Calculated properties

WC predicts that MnPdSb (I-4m2) (on the lattice of CuMnSb) has a DOS near E_F (about ±0.4 eV) of 0.438 states/eV per atom and a highest spin magnetic moment among all atomic sites of 4.061 μ_B. Experimentally, unstrained MnPdSb (F-43m) has an ordered moment of 3.95 μB (for Mn, XMCD sum rules).